Computed values

According to HSE06@PBE, a Br-on-Cl substitution (next to 1 Mg and 2 Zn) in a sheet of Mg2ZnCl6 (1 out of 18) has a theoretical largest energy gap near the Fermi level of 5.959 eV and a theoretical electronic gap between occupied and empty levels of 5.959 eV.
At the HSE06+D3(BJ)-ATM level, tetragonal InAs (space group I-4m2) (ε_biaxial = -3%, strain plane (001)) shows a theoretical largest energy gap near the Fermi level of 0.444 eV and a theoretical electronic gap between occupied and empty levels of 0.444 eV. In the lab, unstrained InAs (F-43m) shows a band gap of 0.35 eV (bulk).
At the DFT-PBEsol level, Cl substituting for O (5-fold site) in BaBe3O4 (space group P-62c) (1 in 32) shows a theoretical largest energy gap near the Fermi level of 3.422 eV and a theoretical electronic gap between occupied and empty levels of 0.512 eV.
According to DFT (r2SCAN), a Cu-on-Zn substitution (site 2 of 2) in tetragonal MgZn4O5 (space group I4/mmm) (1 out of 20) has a theoretical largest energy gap near the Fermi level of 0.693 eV and a theoretical electronic gap between occupied and empty levels of 0.693 eV. Experimentally, Mg0.2Zn0.8O (wurtzite, P63mc) has a band gap of 3.58 eV (film, 300 K, UV-Vis transmittance and reflectance).
According to HSE06@PBE, a neutral S vacancy (next to 4 Bi and 2 Sb) in a sheet of Bi3SbS3Te3 (20-atom cell) has a theoretical largest energy gap near the Fermi level of 0.882 eV and a theoretical electronic gap between occupied and empty levels of 0.882 eV.
At the DFT-PBE level, neutral Ga on the Al site (site 1 of 2) in triclinic Ga2AlAs3 (space group P1) (24-atom simulation cell) shows a theoretical largest energy gap near the Fermi level of 0.650 eV and a theoretical electronic gap between occupied and empty levels of 0.650 eV.
According to DFT-PBE, NaCrSe2 (space group R-3m) has a theoretical largest energy gap near the Fermi level of 0.763 eV and a theoretical electronic gap between occupied and empty levels of 0.763 eV.
According to DFT-PBE, a Mg-on-In substitution in monoclinic AgInPCl (space group Cm) (with 11.1% magnesium and +4.5% equibiaxial strain parallel to (10-10) in the ordered crystal's frame) has a theoretical largest energy gap near the Fermi level of 0.564 eV and a theoretical electronic gap between occupied and empty levels of 0.000 eV.